Q: What does HSE06+D3(BJ) give for Hf2Zr2S5Te3 in Pm, No. 6?
A: The theoretical band gap is 0.00 eV.

Q: What does HSE06+D3 give for C16H10ZnN4O2 in P-1 (+1.2% uniaxial strain along [100])?
A: The lattice parameter a is 3.910 Å, the lattice parameter b is 8.356 Å, the c is 10.42 Å, the calculated density is 1.784 g/cm3, the mean nearest-neighbour distance is 1.194 Å and the shortest center-to-vertex distance in the H coordination polyhedron is 1.081 Å.

Q: What does OFR2 give for SnSi2 in Pmna (+1% uniaxial strain along [010])?
A: The mean density of states in a window of roughly ±0.4 eV centred on EF is 0.126 states/eV per atom.

Q: What does CHGNet 0.3.0 (machine-learned potential) give for L10 NiFe in P4/mmm, No. 123 (+1.5% uniaxial deformation along [110])?
A: The minimum optical phonon frequency ω_min at the Γ point (imaginary modes negative) is 130.0 cm-1.

Q: What does hybrid DFT (HSE06) give for the manganese platinum telluride MnPtTe in R3m, No. 160 (-1.5% uniaxial deformation along [1-100])?
A: The magnetic moment per atom is 0.00 μ_B/atom.

Q: What does r2SCAN+D3(BJ)-ATM give for C8H8OS2 in P-1 (+0.5% biaxial strain in the (001) plane)?
A: The me* is 4.92 m_e.

Q: What does MACE-MPA-0 (machine-learned potential) give for the zirconium platinum germanide ZrPtGe2 in P4/nmm, No. 129?
A: The isotropic shear modulus μ (Hill approximation) is 74.22 GPa, the aggregate Young's modulus Y (VRH) is 188.7 GPa, the elastic stiffness coefficient c11 is 230.2 GPa, the elastic stiffness coefficient c12 is 123.6 GPa, the elastic stiffness coefficient c13 is 95.20 GPa and the elastic stiffness coefficient c33 is 171.4 GPa.

Task: estimate the OFR2 result for the cerium platinum silicide CePtSi in I41md, No. 109 (P = 1.5 GPa).
Answer: theoretical band gap 0.00 eV
Experiment gives CePtSi (I41md) at ambient pressure a band gap of 0 eV (a metal, no gap).

Q: What does rVV10 give for C18H12N2Se2 in P-1?
A: The lattice parameter a is 3.512 Å, the lattice parameter b is 8.071 Å, the c is 13.00 Å, the calculated density is 1.923 g/cm3, the mean nearest-neighbour distance is 1.201 Å and the shortest center-to-vertex distance in the C coordination polyhedron is 1.088 Å.

Q: What does PET-OMAD-S+D3(BJ) (machine-learned potential) give for Ga3AlTeSe3 in P3m1, No. 156?
A: The E_f is -0.44 eV/atom.

Q: What does PET-OMAD-S (machine-learned potential) give for Hf4TeS in P-6m2, No. 187 (P-6m2 ordered phase, 50% dissimilar pairs)?
A: The elastic stiffness coefficient c44 is 90.66 GPa, the highest Γ-point phonon frequency of the simulation cell is 292.4 cm-1, the total energy minus that of the P-6m2 configuration in which 0% of pairs are unlike is 47.57 meV atom⁻¹, the Poisson's ratio (Hill) is 0.263, the isotropic aggregate VP is 4.183 km/s and the transverse wave speed cT in a polycrystalline solid is 2.370 km/s.

Task: estimate the PET-OMat-S (machine-learned potential) result for the Mn-Ga-Al compound MnGa2Al6 in P-62m, No. 189 (P-62m ordered phase, 67% dissimilar pairs) (remark: not the ground state).
Answer: total energy minus that of the P-62m configuration in which 0% of pairs are unlike 105.1 meV atom⁻¹

Q: What does r2SCAN+D3(BJ) give for C8H28F6N2O4V2 in P-1 (at 2 GPa) (remark: without LO-TO splitting)?
A: The highest phonon wavenumber at q = 0 (without LO–TO splitting) is 3330 cm-1.

Q: What does DFT (r2SCAN) give for the lutetium copper nitride LuCu6N8 in Fm-3m, No. 225 (using the LuCu6O8 cell parameters)?
A: The mean density of states in a window of roughly ±0.4 eV centred on EF is 0.342 states/eV per atom, the near-EF spin polarization is -22.69 %, the isotropic shear modulus μ (Hill approximation) is 35.22 GPa, the aggregate Young's modulus Y (VRH) is 97.19 GPa, the elastic stiffness coefficient c11 is 177.8 GPa and the elastic stiffness coefficient c12 is 113.2 GPa.

Task: estimate the r2SCAN+D3(BJ) result for C12H7NO3 in P-1, No. 2 (P = 2 GPa).
Answer: theoretical lowest direct band-gap energy E_dir 2.040 eV

Task: estimate the Hartree-Fock result for SrGe2Br6 in C2/m.
Answer: median energy of optical excitations 12.43 eV

Task: estimate the SevenNet-l3i5 (machine-learned potential) result for Sr3MnFeO7 in Cmcm (remark: not the ground state).
Answer: bulk modulus 116 GPa

Task: estimate the hybrid DFT (HSE06) result for the lead hafnium zirconium oxide Pb2Hf2ZrO8 in C2/m, No. 12.
Answer: absorption edge at α = 10 μm⁻¹ 5.155 eV, spectral reflectance at 589 nm 12.56 %, refractive index n (λ = 589 nm) 2.098, optical extinction coefficient at a wavelength of 589 nm 0.000, refractive index n (λ = 193 nm) 2.799 and optical extinction coefficient at a wavelength of 193 nm 0.888

Task: estimate the DFT (r2SCAN) result for the gold indium fluoride Au5InF8 in R-3m, No. 166.
Answer: theoretical band gap 0.00 eV

Task: estimate the DFT (r2SCAN) result for Bi2O2S in Pnnm (+1.5% biaxial strain in the (100) plane).
Answer: hole effective mass mh* harmonically averaged over directions 0.877 m_e, E_strained − E_unstrained 3.411 meV atom⁻¹ and mean biaxial stress (tension positive) 2.159 GPa

Q: What does HSEsol give for the Gd-Pb compound Gd3Pb7 in Cmmm, No. 65?
A: The mean atomic volume is 27.7 A^3/atom.

Task: estimate the PET-OMAD-S (machine-learned potential) result for the Ca-Ir-Zn-Sn compound Ca2Ir4ZnSn3 in P-4m2, No. 115.
Answer: E_f -0.39 eV/atom

Task: estimate the hybrid DFT (HSE06) result for the yttrium selenide Y2Se3 in P-3m1, No. 164 (strained +2.25% in shear between [1-100] and [0001]).
Answer: theoretical lowest direct band-gap energy E_dir 2.273 eV, hole effective mass mh* harmonically averaged over directions 0.289 m_e and median energy of optical excitations 5.229 eV

Task: estimate the DFT (r2SCAN) result for BiSbO4 in Cmc21.
Answer: bulk modulus 119 GPa

Q: What does DFT (r2SCAN) give for the molybdenum niobium chromium nitride MoNb3CrN5 in Imm2, No. 44?
A: The calculated density is 8.014 g/cm3, the mean nearest-neighbour distance is 2.129 Å, the lattice parameter a is 3.029 Å, the lattice parameter b is 4.275 Å, the c is 15.90 Å and the average Mo-site bond length (6 nearest neighbors) is 2.205 Å.

Q: What does DFT (PBEsol) give for the Sc-Cu-Ga compound Sc2Cu9Ga in P4/mmm, No. 123?
A: The bulk modulus is 128 GPa.

Q: What does HSE06+BSE give for La2NOCl in P3m1 (remark: doubtful)?
A: The EB of the lowest-lying direct exciton is 0.536 eV and the index of refraction at 589 nm (excitons included) is 2.334.

Q: What does PET-OMat-S (machine-learned potential) give for the W-Mo-Co compound WMo2Co2 in I4mm, No. 107?
A: The mean atomic volume is 13.8 A^3/atom.

Q: What does r2SCAN+D3(BJ) give for the zinc iridium fluoride ZnIrF6 in R-3, No. 148?
A: The maximum local spin moment is 0.601 Bohr magnetons.

Q: What does DD-PBE0 give for C2Cl4N3P in Cmcm, No. 63 (P = 4 GPa)?
A: The theoretical band gap is 5.67 eV.

Q: What does DFT (PBEsol) give for the Mn-Co-Fe compound MnCo4Fe4 in I4/mmm, No. 139 (remark: doubtful)?
A: The E_f is 0.04 eV/atom.

Q: What does SevenNet-l3i5 (machine-learned potential) give for the lead zirconium oxide Pb2Zr3O8 in C2/m, No. 12?
A: The E_f is -2.61 eV/atom.